rock-salt titanium(III) nitride (space group Fm-3m, no. 225); WC; computed band gap: 0.00 eV [lab value: band gap 0 eV (rock-salt (B1), a metal, no gap)]
zinc-blende aluminum monophosphide (space group F-43m, no. 216), at 3 GPa; GGA-PBEsol; computed band gap: 1.38 eV [lab value: AlP (F-43m) at ambient pressure: band gap 2.45 eV (300 K, indirect)]
NiAs-type CuSn, +2% uniaxial strain along [0001], other dimensions held; GGA-PBE; computed band gap: 0.00 eV
2H-germanium; HSE; computed band gap: 0.30 eV
Al2InN3 (space group P3m1, no. 156); GW (G0W0 from PBE); computed band gap: 2.24 eV
TiMoN2 (space group P-6m2, no. 187), on the lattice of HfTiN2; r²SCAN; computed band gap: 0.00 eV
AlAu2Ti (space group Fm-3m, no. 225); GGA-PBEsol; computed band gap: 0.00 eV
periclase (magnesium monoxide); r2SCAN+rVV10; computed band gap: 5.54 eV [lab value: band gap 7.5 eV (rocksalt, approximate value)]
ordered HgS0.5Se0.5 (space group P3m1, no. 156), on the lattice of Cd2SSe; HSE03; computed band gap: 0.00 eV
cubic barium difluoride, -2% biaxial strain in the (111) plane; B3LYP; computed band gap: 9.17 eV [lab value: unstrained BaF2 (fluorite, Fm-3m): band gap 10.59 eV (low temperature)]
fluorite-type silicon(IV) oxide; GGA-PBEsol; computed band gap: 1.95 eV [lab value: SiO2 (P3121): band gap 8.6 eV (XPS valence edge plus core-level electron energy loss onset)]
GaAlN2 (space group P3m1); GGA-PBE; computed band gap: 2.90 eV
wurtzite zinc monoxide, -1.5% biaxial strain in the (0001) plane; GW (G0W0 from PBE); computed band gap: 2.02 eV [lab value: unstrained ZnO (P63mc): band gap 3.4 eV]
Zn2SrAs2 (space group P-3m1, no. 164); mBJ; computed band gap: 1.25 eV
half-Heusler NiScSb (space group F-43m, no. 216); HSE; computed band gap: 0.41 eV [lab value: band gap 0.38 eV (Arrhenius fit of resistivity)]
digold sulfide (Au2S) (space group Pn-3m, no. 224); LAK; computed band gap: 2.43 eV
potassium lanthanum sulfide (KLaS2) (space group R-3m, no. 166); HSE06@PBE; computed band gap: 3.55 eV [lab value: KLaS2 (R-3m): band gap 3.82 eV (doped, band edge in photoluminescence excitation)]
carborundum (SiC) (space group P-6m2, no. 187), -1.5% biaxial strain in the (0001) plane, other dimensions held; HSE; computed band gap: 2.53 eV [lab value: unstrained SiC (4H, P63mc): band gap 3.25 eV (298 K)]
rosiaite-type strontium metaantimonate; PBE0@PBE; computed band gap: 5.46 eV [lab value: band gap 5.0 eV (powder, optical)]
PbCaLi2O4 (space group I-42m, no. 121), on the lattice of Li2CaGeO4; GGA-PBE; computed band gap: 1.60 eV
rutile GeO2 (space group P42/mnm), at 12 GPa; HSE06@PBE; computed band gap: 4.07 eV [lab value: GeO2 (rutile, P42/mnm) at ambient pressure: band gap 4.68 eV (10 K, optical absorption)]
AgI (space group F-43m); GFN1-xTB (tight binding); computed band gap: 2.67 eV [lab value: band gap 2.8 eV (zincblende)]
rock-salt NaCl, +1.6% uniaxial strain along [110], other dimensions held; HSE06@PBE; computed band gap: 6.39 eV [lab value: unstrained NaCl (NaCl structure, Fm-3m): band gap 8.6 eV]
rock-salt sodium fluoride (space group Fm-3m, no. 225), at 1.5 GPa; GGA-PBEsol; computed band gap: 6.33 eV [lab value: NaF (NaCl structure, Fm-3m) at ambient pressure: band gap 11.6 eV]
rock-salt zirconium(IV) carbide (space group Fm-3m, no. 225); LAK; computed band gap: 0.00 eV
TiSiC2 (space group P3m1), +2% uniaxial strain along [1-100]; PBEsol0; computed band gap: 2.31 eV
KAlGe (space group P4/nmm); PW91; computed band gap: 0.00 eV
sodium antimony hexafluoride (NaSbF6) (space group Fm-3m, no. 225), +1.5% uniaxial strain along [111]; HSE06@PBE; computed band gap: 7.70 eV
ordered AlP0.5Sb0.5 (space group P-4m2, no. 115), +1.5% uniaxial strain along [001]; HSE; computed band gap: 1.14 eV
PtNa2H4 (space group I4/mmm, no. 139), +2% biaxial strain in the (001) plane, other dimensions held; HSE; computed band gap: 3.27 eV
SnGeSSe (space group R3m), +1.5% biaxial strain in the (0001) plane; GGA-PBEsol (remark: doubtful: the gap is so narrow that the bands may be crossed or inverted); computed band gap: 0.12 eV
NaCl-type sodium bromide, +3% biaxial strain in the (111) plane; r²SCAN; computed band gap: 4.76 eV [lab value: unstrained NaBr (NaCl structure, Fm-3m): band gap 7.5 eV (approximate value)]